First-principles data

According to HSE06, NbAl<sub>5</sub> (R32) has a volume of 16.2 Å³ per atom. According to r2SCAN, HgMg<sub>7</sub>S<sub>6</sub>Se<sub>2</sub> (P3m1) has a median photon energy hν for optical transitions of 7.052 eV. At the r2SCAN+rVV10 level, Ge<sub>8</sub>SiC<sub>7</sub> (P3m1) (at 1 GPa) shows a ΔV/V<sub>0</sub> of -1.647 %. According to TASK, RuLaBa$_2$O$_6$ (R$\bar{3}$, No. 148) has a maximum atom-resolved spin moment of 2.177 μ_B. Measurements on RuLaBa2O6 (P-1) find an ordered moment of 1.96 μB (powder, for Ru, neutron diffraction). According to SevenNet-0 (machine-learned potential), B<sub>7</sub>N<sub>5</sub>P<sub>2</sub> (R3m) (-0.75% biaxial strain in the (11-20) plane) has an energy relative to the unstrained structure of 1.451 meV per atom and a mean in-plane stress (negative in compression) of -4.182 GPa. According to SevenNet-l3i5 (machine-learned potential), RbAsF4 (C2) has a softest optical mode frequency at q = 0 (negative if unstable) of 62.48 cm-1. According to r2SCAN, Mg<sub>2</sub>HgZn<sub>2</sub>Se<sub>5</sub> (I-4m2) has a formation energy of -0.96 eV per atom. At the LAK level, GeIrSi (Pnma) (remark: doubtful: it includes the strain energy of another functional's geometry) shows a formation energy of -0.18 eV per atom. According to HSE06, Pt<sub>5</sub>Al<sub>6</sub> (Immm) has a formation energy of -1.09 eV per atom. At the MACE-MPA-0 (machine-learned potential) level, RuCo<sub>2</sub>Ni<sub>2</sub>Si<sub>10</sub> (R3m) shows a formation energy of -0.40 eV per atom. At the r2SCAN+SOC level, RhCo<sub>3</sub>N (Pm-3m) shows a magnetic moment of 1.29 μ_B/atom. According to LDA, Tl<sub>2</sub>LiAlH<sub>6</sub> (Fm-3m) has an electron band mass of 0.24 m0.